At the DFT-HSE06 level, ordered Hf0.5Ti2.5C2 in P3m1, trigonal (at p = 8 GPa) shows a cell volume per atom of 12 Å^3/atom.
At the HSE06+D3 level, AgCNO in P21/m, monoclinic (at p = 3 GPa) shows a cell volume per atom of 14 Å^3/atom. When AgCNO (P21/m) at ambient pressure is measured, the volume is 14.89 Å³/atom (diffraction).